[r2SCAN] hexagonal diamond Sn (P63/mmc), started as P63/mmc: lattice constant a = 4.630 Å, lattice parameter c = 7.625 Å, density = 5.569 g/cm³, average nearest-neighbor distance = 2.840 Å, closest interatomic contact involving tin = 2.840 Å; vs measured: Sn (β (white, body-centred tetragonal), I41/amd): density 7.29 g/cm³
[PBE] half-Heusler DyPtBi: lattice constant a = 6.779 Å, density = 12.08 g/cm³, average nearest-neighbor distance = 2.935 Å, minimum first-shell coordination distance d_min of Dy = 2.935 Å, maximum distance from Dy to its first-shell neighbors = 2.935 Å; vs measured: a = 6.644 Å (single crystal)
[PBE] Mn₂GaAlSn₂ (P4mm), no spin: lattice constant a = 4.190 Å, lattice parameter c = 5.916 Å, density = 7.099 g/cm³, average nearest-neighbor distance = 2.586 Å
[PBEsol] Co₂InSb (C2/m), -1.5% biaxial strain in the (100) plane: lattice constant a = 12.37 Å, lattice parameter b = 4.079 Å, lattice parameter c = 5.027 Å, density = 9.384 g/cm³, average nearest-neighbor distance = 2.510 Å, minimum first-shell coordination distance d_min of Sb = 2.482 Å